Simulation summary

| Formula | Space group | System | Functional | Remark | Computed band gap [eV] | expt. |
|---|---|---|---|---|---|---|
| Mn7Ni | I4/mmm | - | r2SCAN | not the ground state; doubtful | 0.00 | - |
| ditantalum pentoxide | Pmmn | uniaxial strain ∥ [100]: +0.5% | PBEsol | - | 2.09 | unstrained Ta2O5 (phase not stated): band gap 3.9 eV |
| NbWC2 | Pmm2 | uniaxial strain ∥ [100]: +3% | WC | - | 0.00 | - |
| TiZnAl | P63/mmc | uniaxial strain ∥ [1-100]: -2% | HSE06 | - | 0.00 | - |
| FePt3Ni12 | P4/mmm | - | EV93 | - | 0.00 | - |
| CdHg2S2Se | Cmc21 | at a pressure of 3 GPa | HSE06 | - | 0.91 | - |
| C7H5Br2NO2 | P-1 | uniaxial strain ∥ [001]: +3% | MN12-SX | - | 3.70 | - |
| Cu2HgSnSSe3 | Amm2 | - | HSE06 | - | 0.00 | - |
| V4Mo3Rh | P4/mmm | - | WC | - | 0.00 | - |
| TaPtSi | Pnma | biaxial ε∥ = +1.5%, (001) plane | HSE12 | - | 0.00 | - |
| ScRu2BP | Cmcm | - | HSE06 | - | 0.00 | - |
| Hf4FeZn | P4/mmm | - | r2SCAN | - | 0.00 | - |
| CrCd3Te4 | P-43m | in the unit cell of CrCu3Te4 | r2SCAN | - | 0.00 | - |
| VWSi2C4 | P3m1 | - | r2SCAN | - | 0.00 | - |
| C14H22CuN4 | P-1 | at a pressure of 1 GPa | r²SCAN+D3(BJ)-ATM | - | 1.55 | - |
| silicon(IV) selenide | P21/c | - | GW (G0W0@r²SCAN) | - | 4.03 | SiSe2 (phase not stated): band gap 2.4 eV |
| ramsdellite TiO2 | Pnma | -1.5% uniaxial strain along [010] | PBEsol | - | 2.63 | unstrained TiO2 (tetragonal): band gap 3.05 eV |
| Hf5C4P | Immm | - | BLYP | - | 0.00 | - |
| W5Al | C2/m | - | rev-vdW-DF2 | - | 0.00 | - |
| Ir2In5 | C2/c | - | HSE12s | - | 0.00 | - |
| Ti6Al2O | Fm-3m | in the unit cell of Ti6In2O | PBEsol0 | doubtful | 1.02 | - |
| Ir2Ga5 | C2/c | -3% uniaxial strain along [010], other dimensions held | HSE03 | - | 0.00 | - |
| thallous nitrite | P3121 | - | HSE06 | - | 3.20 | - |
| ScHf2VC4 | P2/m | biaxial ε∥ = -4.5%, (010) plane | mBEEF | - | 0.00 | - |
| Ir2Pt5Ge3Si5 | R3m | - | r2SCAN | - | 0.00 | - |
| platinum disulphide | P63mc | in the unit cell of PbS2 | HSE06 | - | 1.38 | unstrained PtS2 (P-3m1): band gap 0.7 eV (powder, quoted from Hulliger) |
| C14H8S2 | P21/c | - | mBEEF | - | 2.86 | optical gap 3.25 eV (powder, absorption edge in diffuse reflectance) |
| Y4SeS2 | R-3m | - | HISS | - | 0.00 | - |
| ordered Cd0.6Zn0.4Se0.6Te0.4 | Cm | ε = -2.25% along [100], all other strain components zero | GW (G0W0@PBEsol) | - | 1.26 | - |
| SrIrPdO6 | P312 | - | N12 | doubtful: the gap is so narrow that the bands may be crossed or inverted | 0.05 | - |
| MnPd2Pt9 | P4/mmm | - | PBEsol+SOC | - | 0.00 | - |
| Zr2NiS4 | Cm | - | PBEsol+DMFT | - | 0.00 | - |